Simulation summary

delafossite CuInO₂, +0.8% biaxial strain in the (11-20) plane by SevenNet-l3i5 (machine-learned potential) → mean atomic volume 14.3 Å^3/atom [measured: unstrained CuInO2 (R-3m): volume = 13.60 Å³/atom (diffraction)]
Ir3O8 [Cmmm] by DFT (LDA) → ΔE_f -0.88 eV atom⁻¹
monoclinic PtMoS₄ (platinum molybdenum sulfide) [P2/m] by PET-OMAD-S (machine-learned potential) (remark: doubtful: it includes the strain energy of another functional's geometry) → ΔE_f -0.40 eV atom⁻¹
tetragonal KBiHf₂O₆ (potassium bismuth hafnium oxide) [P4/mmm] by DFT-r2SCAN → computed band gap E_g 2.63 eV
cubic TlO₄Cl [F4̄3m], +0.75% biaxial strain in the (110) plane by DFT-PBE → mean atomic volume 19.8 Å^3/atom [measured: unstrained TlO4Cl (F-43m): volume = 18.36 Å³/atom (diffraction)]
orthorhombic RuNbO₄ (ruthenium niobium oxide) [Cmmm], at 15 GPa by BLYP → density of states within about 0.2 eV of the Fermi energy 0.618 states/eV per atom
tetragonal BiScAl₂O₆ (bismuth scandium aluminum oxide) [I4̄2m], at 4 GPa by DFT-PBEsol → unit cell dimension a 5.158 Å, cell parameter along the c axis 7.427 Å, ρ_calc 6.789 g/cm^3, nearest-neighbor distance averaged over all atoms 1.958 Å, shortest Al nearest-neighbour distance 1.857 Å, distance from aluminum to the furthest atom in its first coordination sphere 1.895 Å
tetragonal Fe [I4/mmm], -1% biaxial strain in the (001) plane by DFT-PBE → strain perpendicular to the (001) plane 0.790 %
trigonal Zn₃S₂Se [P3m1] by PBE+D3(BJ) (remark: doubtful: it includes the strain energy of another functional's geometry) → ΔE_f -0.81 eV atom⁻¹
trigonal ordered CdS₀.₇₅Se₀.₂₅ [P3m1] by HSE06@PBE → computed band gap E_g 1.64 eV
monoclinic Ge₂Bi₂Te₅ [Cm], -1.6% biaxial strain in the (001) plane by DFT-PBEsol → strain energy per atom 5.088 meV/atom, half-trace of the in-plane stress tensor (compression negative) -1.687 GPa
monoclinic Li₆SiMoO₈ [Pm] by PET-OMAD-S (machine-learned potential) (remark: without LO-TO splitting) → ω_max(Γ) 879 cm^-1
Hf3S4Se2 [P-3m1], -1% biaxial strain in the (0001) plane by PBE+D3(BJ) → strain perpendicular to the (0001) plane 0.443 %
tetragonal intermetallic CaSc₂Sn₂ [P4mm] by PET-OMAD-S (machine-learned potential) → lowest Γ-point phonon frequency excluding acoustic modes (imaginary reported as negative) 78.40 cm^-1
HfTi2Nb2N5 [R3m], +2% uniaxial strain along [0001] by DFT-PBE → density of states within about 0.2 eV of the Fermi energy 0.395 states/eV per atom, strain energy per atom 4.516 meV/atom, uniaxial stress (+ tensile, − compressive) 6.861 GPa
trigonal InGa₃Se₂S₂ [P3m1], at 3 GPa by HSE06@PBE → computed band gap E_g 1.66 eV
monoclinic La₃Al₅CrO₁₄ (lanthanum aluminum chromium oxide) [C2] by PBE+U → ΔE_f -3.44 eV atom⁻¹
monoclinic InGa₂AlO₆ (indium gallium aluminum oxide) [Cm], -3% uniaxial strain along [100], other dimensions held by SevenNet-l3i5 (machine-learned potential) → strain energy per atom 6.406 meV/atom, uniaxial stress (+ tensile, − compressive) -6.050 GPa
CsCl-type RuGa by DFT-PBEsol → elastic stiffness coefficient c44 125.2 GPa, polycrystalline Poisson's ratio ν (Hill average) 0.304, speed of sound (longitudinal, polycrystalline) 5.870 km s⁻¹, v_t (polycrystal) 3.117 km s⁻¹, Θ_D (elastic) 436.9 K
trigonal Li₂CuBr₃ (lithium copper bromide) [P3̄m1] by DFT-PBEsol → G_VRH 14.59 GPa, VRH-averaged elastic modulus E 38.76 GPa, elastic stiffness coefficient c11 60.18 GPa, elastic stiffness coefficient c12 29.20 GPa, elastic stiffness coefficient c13 25.07 GPa
rhombohedral intermetallic IrCo₃ [R3̄m] by SevenNet-0 (machine-learned potential) → ΔE_f 0.06 eV atom⁻¹
orthorhombic SnWO₅ (tin tungsten oxide) [Amm2] by PET-OMat-S (machine-learned potential) → mean atomic volume 14.6 Å^3/atom
monoclinic Sc₃In₂Al₃N₈ (scandium indium aluminum nitride) [Cm], Cm order with 67% unlike pairs by DFT (LDA) (remark: doubtful: it includes the strain energy of another functional's geometry) → ΔE_f -1.33 eV atom⁻¹
orthorhombic ordered AlAs₀.₇₅Sb₀.₂₅ [Pmm2] by DFT-PBE (remark: doubtful) → orientationally averaged effective hole mass (harmonic average) 0.371 m_0